Computed values

With HSE, we obtain for a neutral In-site vacancy (site 2 of 2) in monoclinic Y3Sc3In2N8 in P2/m (32-atom supercell) a calculated largest gap near EF of 0.905 eV, a calculated gap between the highest occupied and lowest unoccupied levels of 0.000 eV, a net spin magnetic moment per cell of 3 μ_B and a largest local spin magnetic moment μ_spin of 0.446 μ_B.
With RS-DDH, we obtain for Mo at the Nb position in wolframite-type scandium orthoniobate in P2/c (1-in-4 replacement) (remark: doubtful) a calculated largest gap near EF of 2.424 eV. Experimentally, undoped ScNbO4 (monoclinic wolframite-type, P2/c) has a band gap of 4.8 eV (powder, UV-vis diffuse reflectance).
With r²SCAN, we obtain for a neutral Mg-site vacancy (next to 3 S and 1 Se) in monoclinic ordered Mg0.5Cd0.5S0.75Se0.25 in Cm (32-atom supercell) a calculated largest gap near EF of 1.266 eV and a calculated gap between the highest occupied and lowest unoccupied levels of 0.236 eV.
With DD-r2SCANH, we obtain for chalcopyrite silver indium ditelluride a calculated largest gap near EF of 1.049 eV and a calculated gap between the highest occupied and lowest unoccupied levels of 1.049 eV. Experiment gives AgInTe2 (I-42d) a band gap of 1.0 eV (approximate).
With DD-RSH-CAM, we obtain for YScO3 in Pnma a calculated largest gap near EF of 7.908 eV and a calculated gap between the highest occupied and lowest unoccupied levels of 7.908 eV. In the lab, YScO3 (phase not stated) shows a band gap of 5.8 eV (film, co-sputtered on Ge).
Calculations on Pb at the Sc position in thortveitite (scandium pyrosilicate) (1-in-6 replacement) with r²SCAN yield a calculated largest gap near EF of 3.341 eV and a calculated gap between the highest occupied and lowest unoccupied levels of 0.498 eV.
Calculations on a neutral Al-site vacancy in tetragonal Al2AsBi in I-42d (32-atom supercell) with GGA-PBEsol yield a calculated largest gap near EF of 0.493 eV and a calculated gap between the highest occupied and lowest unoccupied levels of 0.000 eV.
With HSE06+D3(BJ), we obtain for Ga at the Al position (site 2 of 3) in hexagonal ordered In0.25Al0.75Te in P63mc (1-in-18 replacement) a calculated largest gap near EF of 1.133 eV and a calculated gap between the highest occupied and lowest unoccupied levels of 1.133 eV.
Calculations on F at the P position in chalcopyrite zinc tin diphosphide (1-in-16 replacement) with r²SCAN yield a calculated largest gap near EF of 0.818 eV and a calculated gap between the highest occupied and lowest unoccupied levels of 0.818 eV. In experiments on undoped ZnSnP2 (chalcopyrite, I-42d), the band gap is 1.45 eV.
Calculations on a neutral He interstitial in CaAlSiN3 in P21 (36-atom cell) with DD-r2SCANH yield a calculated largest gap near EF of 5.682 eV and a calculated gap between the highest occupied and lowest unoccupied levels of 5.682 eV. As measured, undoped CaAlSiN3 (orthorhombic, Cmc21) has a band gap of 4.91 eV.
Calculations on P substituting for S (next to 1 Hf and 2 Sn) in a sheet of HfSnS4 (6.25% P) with GW (G0W0 from r2SCAN) yield a calculated largest gap near EF of 2.002 eV and a calculated gap between the highest occupied and lowest unoccupied levels of 2.002 eV.
Calculations on Sb at the Se position in orthorhombic strontium selenite (SrSeO3) in Pnma (12.5% Sb doping) with r2SCAN+rVV10 yield a calculated largest gap near EF of 2.534 eV and a calculated gap between the highest occupied and lowest unoccupied levels of 0.588 eV.